First-principles data

We ran DD-r²SCANH on GeCl3F3Si (space group C2/m) and found that its computed minimum direct energy gap is 8.889 eV. When Li2Ba2BiSb (space group Imma) (-2% biaxial strain in the (001) plane) is calculated with hybrid DFT (HSE06), the computed minimum direct energy gap is 0.626 eV, the energy relative to the unstrained structure is 5.394 meV/atom and the avg. in-plane stress (+ = tension) is -1.287 GPa. When Sr2MgCd3Sb2Bi2 (space group Cm) is calculated with hybrid DFT (HSE06), the computed minimum direct energy gap is 0.605 eV. When Sc6MoO12 (space group R-3) is calculated with DFT (r2SCAN), the computed minimum direct energy gap is 2.903 eV. We ran hybrid DFT (HSE06) on wurtzite GaP (space group P63mc) (at 6 GPa) and found that its computed minimum direct energy gap is 2.360 eV and its harmonic mean of the directional hole effective masses is 0.299 m_e. In experiments on GaP (P63mc), the band gap is 2.19 eV (nanostructure, film, 10 K, photoluminescence excitation). In experiments on GaP (phase not stated) at ambient pressure, the hole mass is 0.6 m_e (4 K). When C (space group Fd-3m) is calculated with HSE06@PBE, the computed minimum direct energy gap is 6.927 eV. In experiments on it, the smallest direct gap is 7.12 eV (diamond, single crystal, 133 K, reflectance). We ran hybrid DFT (HSE06) on MgHg2Zn3Se6 (space group Pmm2) and found that its computed minimum direct energy gap is 1.457 eV and its median optical transition energy E_med is 6.082 eV. We ran r²SCAN+D3(BJ) on C3H5ClN2O (space group P21/c) and found that its computed minimum direct energy gap is 4.888 eV. When GaAlBP3 (space group Cm) is calculated with DFT (r2SCAN), the computed minimum direct energy gap is 1.479 eV. When C34H54S2 (space group P-1) is calculated with HISS, the computed minimum direct energy gap is 3.844 eV. We ran DFT (r2SCAN) on ZrSeTe (space group I212121) (+1% axial strain in the [010] direction) and found that its computed minimum direct energy gap is 1.684 eV. When Ba3PSb (space group Pmmn) is calculated with DFT (r2SCAN), the computed minimum direct energy gap is 0.878 eV.